Formula	Symmetry	System	Method	Volume [Å³ per atom]	experiment
zinc-blende GaSb	#216	-	TPSS	29.4	-
NbMoSe3Te	#156	-	rev-vdW-DF2	22.4	-
Na3RbF4	Imma	Imma order with 50% unlike pairs	PBE+D3	16.5	-
wurtzite GaN	P63mc	-	r2SCAN+D3(BJ)	11.6	volume = 11.52 Å³/atom (diffraction)
ordered Cd0.2Zn0.8S0.8Se0.2	#160	uniaxial [11-20] strain of -2.4%	MACE-MPA-0 (machine-learned potential)	21.8	-
ordered In0.75Ga0.25As0.5Sb0.5	#8	biaxially strained by -1.2% in the (010) plane	GGA-PBEsol	29.3	-
ilmenite-type ZnSnO3	-	biaxially strained by +1% in the (0001) plane	GGA-PBEsol	11.6	-
YLuTa2O8	#3	-	SCAN	12.0	-
tetragonal HfO2	-	under 15 GPa pressure	r2SCAN meta-GGA	10.3	HfO2 (P21/c) at ambient pressure: volume = 11.53 Å³/atom (diffraction)
CuF2	#136	biaxially strained by +2.4% in the (001) plane	GGA-PBEsol	11.4	unstrained CuF2 (P21/c): volume = 11.45 Å³/atom (diffraction)
trigonal Te	P3121	+1% biaxial strain in the (0001) plane	GGA-PBE	35.5	unstrained Te (P3121): volume = 33.94 Å³/atom (diffraction)
ordered Hf0.5Ti0.5NbN2	#10	biaxially strained by -1.5% in the (001) plane	r2SCAN meta-GGA	10.5	-
TlGaSeTe	#69	uniaxial [100] strain of +1%	GGA-PBE	30.3	-
B20 CoSi	-	-	WC	10.6	-
Mg3Hg3Se5S	#8	biaxially strained by +1% in the (001) plane	PET-OMat-S (machine-learned potential)	28.5	-
M'-YTaO4	-	-	PET-MAD-S 1.6+D3(BJ) (machine-learned potential)	12.1	volume = 12.22 Å³/atom (diffraction)